| Crystal | Space group | System | Method | Remark | Result | measured |
|---|---|---|---|---|---|---|
| rhombohedral Zn₄HgCs₁₆P₈ | #166 | - | DFT-HSE06 | - | computed electronic band gap 1.56 eV | - |
| herzenbergite (SnS) | - | - | r2SCAN+rVV10 | - | bulk elastic modulus 32 GPa | bulk modulus = 36.6 GPa (synchrotron powder XRD under pressure) |
| chalcopyrite CuAlS2 | I-42d | (110) surface | DFT-r2SCAN | - | ionization potential 5.65 eV | - |
| trigonal Rh₃Mg₂Dy | #164 | - | phonons alone in r2SCAN, at 300 K | - | electron mean free path λ at 300 K (r2SCAN) 18.6 nm | - |
| SrBi2O4 | C2/m | gap: HSE06, wavelength: 193, period: 100, width: 30, height: 120 | r2SCAN with the gap of HSE06, with independent particles | - | index of refraction of the film at 193 nm 2.23; 193 nm k value of the film 1.18 | - |
| beta-BiI | - | temperature: 300 | r2SCAN+rVV10 | - | phonon thermal conductivity along the c axis at 300 K from r2SCAN Boltzmann transport calculations 0.39 W/(m K) | - |
| rhombohedral Ga₂SrP₂ | #166 | - | DFT-r2SCAN | - | atomic volume 22.4 Å3/atom | - |
| tetragonal Ag₄Mn | #87 | - | DFT-r2SCAN | - | shear modulus 35 GPa; Young's modulus E 95 GPa | - |
| triclinic Cs₆Lu₈O₁₈ | #2 | gap: HSE06, wavelength: 589, thickness: 500 | an independent-particle absorption spectrum (r2SCAN, shifted to HSE06's gap) | - | computed energy of the absorption threshold above the fundamental gap 0.31 eV; n(589 nm) 1.89; birefringence Δn at 589 nm 0.065 | - |
| tetragonal Tc₅W₂Ge₂ | #139 | - | DFT-PBEsol | - | Allen–Dynes logarithmic average frequency 16.3 meV; clean-limit London penetration depth 56 nm; superconducting coherence length in the clean limit 44 nm; relative spread of the superconducting gap Δk across the Fermi surface 66 %; λep⟨(ħω)²⟩ 294 meV² | - |
| triclinic ReTi₅Zr₃ | #1 | (100) surface plane | DFT-r2SCAN | - | surface energy σ 1.76 J/m² | - |
| tetragonal Cd₂MgSb₂ | #137 | temperature: 300 | Boltzmann equation in r2SCAN+rVV10 | - | average lattice thermal conductivity at 300 K from the Boltzmann transport equation with r2SCAN 0.59 W/(m K); lowest principal lattice thermal conductivity at 300 K from the phonon Boltzmann equation with r2SCAN force constants 0.46 W/(m K); anisotropy factor κ_lat(max)/κ_lat(min) at T = 300 K from the BTE with the r2SCAN meta-GGA 1.44; r2SCAN+vdW average phonon linewidth-to-frequency ratio at 300 K 7.0 %; relative coherence contribution to the lattice thermal conductivity at 300 K (dispersion-corrected r2SCAN) 39 % | - |
| CdZn2O3 | Imm2 | - | DFT-r2SCAN | - | atomic volume 13.1 Å3/atom | - |
| K2Na6PdGa | P4/nmm | - | r2SCAN, from the optical spectrum | - | Drude plasma frequency 4.24 eV | - |
| orthorhombic CaAlO₄B | #66 | - | DFT-r2SCAN | without LO-TO splitting | top zone-centre optical mode 1393 cm-1 | - |
| fluorite-type PbO₂ | - | - | DFT-r2SCAN | - | formation energy -0.83 eV per atom | PbO2 (P42/mnm): formation enthalpy = -0.94 eV/atom (291 K) |